First-principles data

compound	symmetry	case	theory	remark	result	lab value
BaNb2O6	Pbam	-	GGA-PBEsol	-	mean atomic volume 13.7 Å³ per atom	BaNb2O6 (P21/c): volume = 13.86 Å³/atom (diffraction)
RuIn₃	No. 136	+2.4% uniaxial strain along [110]	vdW-DF	doubtful: the gap is so narrow that the bands may be crossed or inverted	calculated band-gap energy 0.13 eV	-